* Sn3Pb2Si3 [P3m1], +1% biaxial strain in the (10-10) plane: PBEsol+D3(BJ) (remark: doubtful: the k-mesh, or the interpolation on it, may be too coarse) volume 29.9 Å³ per atom
* ilmenite nickel(II) titanate, -0.5% [0001] uniaxial strain: rigid-ion Morse (force field) (remark: not the ground state) volume 10.4 Å³ per atom [experimental value: unstrained NiTiO3 (R-3): volume = 10.11 Å³/atom (diffraction)]
* monoclinic Bi$_2$Te$_2$Se [P2$_1$/m, monoclinic]: MS1 volume 33.3 Å³ per atom
* orthorhombic CoNi$_2$IrAl$_4$ [Pmmm, orthorhombic]: vdW-DF-C09 volume 12.3 Å³ per atom
* rhombohedral Hf$_2$InN [R$\bar{3}$m, rhombohedral]: SOGGA volume 16.3 Å³ per atom
* tetragonal silicon carbide [P4$_2$/mnm, tetragonal], -2% [100] uniaxial strain: GFN1-xTB (tight binding) volume 11.7 Å³ per atom [experimental value: unstrained SiC (R3m): volume = 10.36 Å³/atom (diffraction)]
* cubic VW [Fd$\bar{3}$m, cubic]: r2SCAN volume 14.6 Å³ per atom
* NaLiZrSe3 [C2/m]: PBEsol volume 21.8 Å³ per atom
* tetragonal lanthanum niobate [I4$_1$/amd, tetragonal]: WC volume 16.4 Å³ per atom [experimental value: LaNbO4 (C2/c): volume = 13.95 Å³/atom (diffraction)]
* rhombohedral zinc oxide [R3m, rhombohedral], +4.5% [0001] uniaxial strain: r2SCAN volume 12.1 Å³ per atom [experimental value: unstrained ZnO (P63mc): volume = 11.90 Å³/atom (293 K, diffraction)]
* tetragonal Pt$_3$Ag [I4/mmm, tetragonal]: EAM (force field) volume 15.0 Å³ per atom [experimental value: Pt3Ag (Pm-3m): volume = 14.83 Å³/atom (diffraction)]
* tetragonal RbAgC$_2$ [P4/mmm, tetragonal]: optB88-vdW volume 26.6 Å³ per atom
* BaAg2SnS2Se2 [C2]: r2SCAN volume 27.0 Å³ per atom
* Pt4TiGa3Ge4 [P-43m]: r²SCAN+SOC volume 17.6 Å³ per atom
* hexagonal CuAg$_4$In$_3$ [P$\bar{6}$m2, hexagonal]: HSEsol volume 19.2 Å³ per atom
* Ni3Sb [Pm-3m]: rVV10 volume 13.3 Å³ per atom [experimental value: Ni3Sb (Pmmn): volume = 13.02 Å³/atom (diffraction)]
* tetragonal Hf$_2$WN$_3$ [I4/mmm, tetragonal]: PBEsol volume 10.9 Å³ per atom
* orthorhombic CdZnSSe [Pmm2, orthorhombic], +1.2% biaxial strain parallel to (001): MACE-MPA-0 (machine-learned potential) volume 25.1 Å³ per atom
* tetragonal YScIn$_2$N$_4$ [P4/mmm, tetragonal], +1.2% biaxial strain parallel to (001): HSE06 volume 13.0 Å³ per atom
* orthorhombic MoWNb$_2$S$_4$Se$_4$ [Pmm2, orthorhombic]: r²SCAN+D3(BJ) volume 20.0 Å³ per atom
* monoclinic HfZr$_2$SSe$_5$ [Cm, monoclinic]: r²SCAN+D3(BJ) volume 25.0 Å³ per atom
* monoclinic Cu$_2$In [C2/c, monoclinic]: PET-OMat-S (machine-learned potential) volume 15.2 Å³ per atom
* NbSi5C6 [P3m1]: r2SCAN volume 11.0 Å³ per atom
* orthorhombic Ti$_3$TaIr$_2$ [Cmmm, orthorhombic]: r2SCAN volume 15.4 Å³ per atom
* trigonal tin dioxide [P3$_2$21, trigonal]: PBEsol volume 16.5 Å³ per atom [experimental value: SnO2 (P42/mnm): volume = 11.92 Å³/atom (diffraction)]
* orthorhombic YTi$_2$Ir$_2$ [Fmmm, orthorhombic]: r²SCAN+SOC volume 19.2 Å³ per atom
* orthorhombic PrNiB$_2$ [Amm2, orthorhombic]: PET-OMat-S (machine-learned potential) volume 15.0 Å³ per atom
* cubic Sr$_3$CdS$_4$ [Pm$\bar{3}$m, cubic]: AM05 volume 25.3 Å³ per atom
* monoclinic Sc$_3$Se$_2$S$_2$ [C2/m, monoclinic]: MACE-MPA-0 (machine-learned potential) volume 21.3 Å³ per atom
* rhombohedral PbRuF$_6$ [R$\bar{3}$, rhombohedral]: SevenNet-0 (machine-learned potential) volume 17.5 Å³ per atom
* orthorhombic Zn$_5$S$_2$Se$_3$ [Imm2, orthorhombic], -2.4% [010] uniaxial strain: PBEsol volume 20.8 Å³ per atom
* TaNbC [Fmmm]: PBEsol volume 12.7 Å³ per atom